First-principles data

BiSb3Se2Te4 (Cm), sheet, 2 layers by LDA -> electron affinity 4.75 eV
orthorhombic ordered PtGe₀.₅Si₀.₅ (Pmn2₁), (100) face, film 9.1 angstroms in thickness by rSCAN (remark: doubtful) -> electronic density of states near the Fermi level (within about 0.2 eV) 0.375 states/eV per atom
orthorhombic VOCl (Pmmn) by GGA-PBEsol -> net spin moment 0.67 Bohr magnetons per atom
zinc-blende AlP (F4̄3m), (110) face, film 15.6 angstroms in thickness by TPSS -> electron affinity 4.45 eV
tetragonal Ta₂Si (I4/mcm), Hf_Ta, x_Hf = 6.25% by GGA-PBEsol -> lattice constant a 6.158 Å, c-axis lattice parameter 5.060 Å, ⟨dNN⟩ (dopant site, 15-fold coordination) 3.025 Å, ΔV_atom/V_atom 0.778 %
rhombohedral NaYbS₂ (R3̄m), (112̄0) face, film 5.8 angstroms in thickness by HSE (remark: 4f levels left out) -> calculated E_gap 2.81 eV; vs experiment: bulk NaYbS2 (R-3m): band gap 2.7 eV (optical absorption)
metacinnabar (HgS), (110) face, film 4.2 angstroms in thickness by GGA-PBE -> IP 5.53 eV; vs experiment: HgS (phase not stated): ionisation energy 5.9 eV (photoelectric threshold)
monoclinic LaYTa₂O₈ (P2), Cl_O (site 1 of 4), x_Cl = 12.5% by GGA-PBE -> lattice constant a 5.508 Å, cell parameter along the b axis 6.856 Å, c-axis lattice parameter 5.228 Å, mean nearest-neighbor distance dNN of the dopant site 2.498 Å, ΔV_atom/V_atom 17.36 %
α-KHF2 (I4/mcm), (100) surface, 13.7 Å film by LDA -> surface energy 0.36 J/m2
monoclinic CaBrCl (P2/m), (110) face, film 3.5 angstroms in thickness by r²SCAN -> electron affinity 1.95 eV
orthorhombic ZrMoSi (Fmmm) by GGA-PBE -> lattice constant a 5.175 Å, cell parameter along the b axis 8.440 Å, c-axis lattice parameter 9.083 Å
TiCrN2 (P4/mmm) by GGA-PBEsol -> minimum optical phonon frequency ω_min at the Γ point (imaginary modes negative) 152.2 cm-1
huntite-type YFe3B4O12 (R32), N substituting for O (site 3 of 3), 4.17% N by GGA-PBE (remark: not the ground state; doubtful) -> calculated energy of the lowest unoccupied state relative to the highest occupied state 0.000 eV
monoclinic La₂NiSnO₆ (P2₁/c), (010) face, film 8.7 angstroms in thickness by GGA-PBE -> electron affinity 4.08 eV
tetragonal scheelite BiVO₄, (001) face, film 5.8 angstroms in thickness by r²SCAN -> electron affinity 4.62 eV
orthorhombic CoNi₂PdSi₈ (Pmm2) by GGA-PBEsol -> heat of formation -0.46 eV per atom